- ordered GaP0.25As0.5Sb0.25 (space group P1, triclinic), P1 configuration, 80% heteroatomic pairs: PET-OMat-S (machine-learned potential) atomic volume 25 Å3/atom
- cubic Br6K2Re, ε_biax = +2% in the (111) plane: HSE06@PBE (remark: not the ground state) calculated VBM–CBM gap 2.6 eV
- GaAlN2 (space group P3m1), -1.5% biaxial strain in the (0001) plane, other dimensions held: PET-OMat-S (machine-learned potential) energy relative to the unstrained structure 7.549 meV/atom, average in-plane normal stress (+ tensile, − compressive) -7.467 GPa
- ordered Na2S0.5Se0.5 (space group Amm2, orthorhombic): SevenNet-l3i5 (machine-learned potential) atomic volume 22 Å3/atom
- LaNaO6Ti2 (space group I-42m, tetragonal): DFT-HSE06 calculated VBM–CBM gap 3.6 eV
- N2VZr (space group R-3m, rhombohedral), at 4 gigapascals: PET-OMat-S (machine-learned potential) atomic volume 10 Å3/atom
- NSr2 (space group R-3m, rhombohedral), with the lattice vectors of Ba2N: rev-vdW-DF2 mean density of states in a window of roughly ±0.2 eV centred on E_F 0.326 states/eV per atom, avg. Fermi velocity v_F 4.908 10⁵ m/s
- SrCuSb (space group P63/mmc): DFT-PBEsol wavenumber of the lowest-lying optical phonon at the Brillouin zone centre (negative if imaginary) 66.08 cm⁻¹
- gamma-GaSe (space group R3m, rhombohedral): PBE+D3(BJ) cell length a 3.780 Å, length of lattice vector c 23.81 Å, ρ 5.029 g/cc, nearest-neighbor distance averaged over all atoms 2.467 Å; vs measured: a = 3.75, c = 24 Å (3-layer polytype); GaSe (hexagonal): density 5.03 g/cm³ (300 K)
- ordered Hf0.25Ti0.75O2 (space group C2/m, monoclinic), +3% axial strain in the [010] direction: DFT-PBEsol directionally averaged hole effective mass (harmonic mean) 1.981 m₀, energy relative to the unstrained structure 10.67 meV/atom, longitudinal stress in uniaxial tension (+) or compression (−) 10.49 GPa
- ScVW (space group Imma, orthorhombic): PET-OMat-S (machine-learned potential) G_Hill 28.54 GPa, Young's modulus (Voigt–Reuss–Hill average) 79.49 GPa, ν (Hill average) 0.393, longitudinal sound velocity v_l (polycrystalline) 4.303 km/s, polycrystalline transverse sound velocity 1.809 km/s, Debye temperature (elastic) 233.4 K
- FeAu7 (space group I4/mmm), -1% uniaxial strain along [110]: PET-OMat-S (machine-learned potential) atomic volume 17 Å3/atom
- O6RbW2 (space group Fm-3m, cubic), ε_biax = +3% in the (001) plane: DFT-PBEsol atomic volume 14 Å3/atom
- NaLaPb2O6 (space group I-42m), on the lattice of NaLaTi2O6: DFT-PBE calculated VBM–CBM gap 0.9 eV
- ordered Ge0.75Sn0.25 (space group P-3m1, trigonal), +1.6% (0001) biaxial strain, out-of-plane dimension fixed: DFT-PBE calculated VBM–CBM gap 0.0 eV
- BiNaO6Ti2 (space group P4mm, tetragonal): DFT-HSE06 calculated VBM–CBM gap 3.8 eV; vs measured: Bi0.5Na0.5TiO3 (rhombohedral perovskite, R3c): band gap 3.3 eV